DFT results

## BiKO₃ in No. 148
PBE results
average volume per atom: 18 Å3/atom

## AlYO₃ in No. 167
revPBE results
average volume per atom: 11 Å3/atom
experiment: AlYO3 (P63/mmc): volume = 12.34 Å³/atom (diffraction)

## Ba₂NaO₆Cl in No. 225
PBE+D3(BJ) results
average volume per atom: 13 Å3/atom

## Tl₂Cs₂BrCl₅ in No. 107
MACE-MPA-0 (machine-learned potential) results
average volume per atom: 38 Å3/atom

## NbO in No. 221
PBEsol results
average volume per atom: 12 Å3/atom
experiment: volume = 12.44 Å³/atom (diffraction)

## cubic perovskite CdCsCl₃
RPBE results
average volume per atom: 31 Å3/atom
experiment: volume = 28.12 Å³/atom (diffraction)

## Ag₃Tl in No. 225
PBE+D3(BJ) results
average volume per atom: 19 Å3/atom

## In2BrI in Amm2
LDA results
average volume per atom: 31 Å3/atom

## CeOS in No. 156
PBE+D3(BJ) results
average volume per atom: 19 Å3/atom

## β-MnB
PBE results
average volume per atom: 8 Å3/atom
experiment: volume = 8.59 Å³/atom (300 K, diffraction)

## Pd₅CuP₂As₂ in No. 42
PBEsol results
average volume per atom: 17 Å3/atom

## CaCN2 in C2/m
MACE-MPA-0 (machine-learned potential) results
average volume per atom: 15 Å3/atom
experiment: CaCN2 (R-3m): volume = 14.54 Å³/atom (diffraction)

## HfSiO4 in I41/amd
LDA results
average volume per atom: 10 Å3/atom
experiment: volume = 10.73 Å³/atom (diffraction)

## Sn₅Mn₆YGe in No. 187
PBE results
average volume per atom: 17 Å3/atom

## PtPdAs₄ in No. 14
PBEsol results
average volume per atom: 18 Å3/atom

## GaBP₂ in No. 26
r²SCAN results
average volume per atom: 16 Å3/atom

## WZ AlAs
r²SCAN results
average volume per atom: 23 Å3/atom
experiment: AlAs (F-43m): volume = 22.67 Å³/atom (diffraction)

## ordered Sn₀.₂₅Si₀.₅Ge₀.₂₅ in No. 156
GFN1-xTB (tight binding) results
average volume per atom: 25 Å3/atom

## ordered Al₀.₇₅In₀.₂₅As in No. 215
PBE results
average volume per atom: 25 Å3/atom

## K2S in Fm-3m
r²SCAN results
average volume per atom: 34 Å3/atom
experiment: volume = 33.65 Å³/atom (diffraction)

## SiC in No. 166
MEAM (force field) results
average volume per atom: 10 Å3/atom
experiment: SiC (24-layer polytype, R3m): volume = 10.37 Å³/atom (diffraction)

## chalcopyrite AgInSe2 in I-42d
PBEsol results
average volume per atom: 27 Å3/atom
experiment: volume = 27.00 Å³/atom (diffraction)

## PbRuFe₂ in No. 225
PBEsol results
average volume per atom: 15 Å3/atom

## InAlSc₂N₄ in No. 10
PBEsol results
average volume per atom: 11 Å3/atom

## Ga₃Au₃Sb₂ in No. 25
PBE results
average volume per atom: 24 Å3/atom

## NbLiO₃ in No. 160
PBEsol results
average volume per atom: 12 Å3/atom
experiment: NbLiO3 (R3c): volume = 10.62 Å³/atom (293 K, diffraction)

## MgHfZrO5 in Amm2
PBEsol results
average volume per atom: 13 Å3/atom

## WTeMo2O12 in Cm
PET-OMAD-S (machine-learned potential) results
average volume per atom: 14 Å3/atom

## GaScO₃ in No. 161
PBEsol results
average volume per atom: 11 Å3/atom

## ilmenite NaSbO3 in R-3
r²SCAN results
average volume per atom: 13 Å3/atom
experiment: volume = 12.92 Å³/atom (diffraction)

## vacancy-ordered double perovskite Cs2SnCl6 in Fm-3m
PBE results
average volume per atom: 35 Å3/atom
experiment: volume = 30.77 Å³/atom (diffraction)

## NiCdCl₄ in No. 12
LDA results
average volume per atom: 20 Å3/atom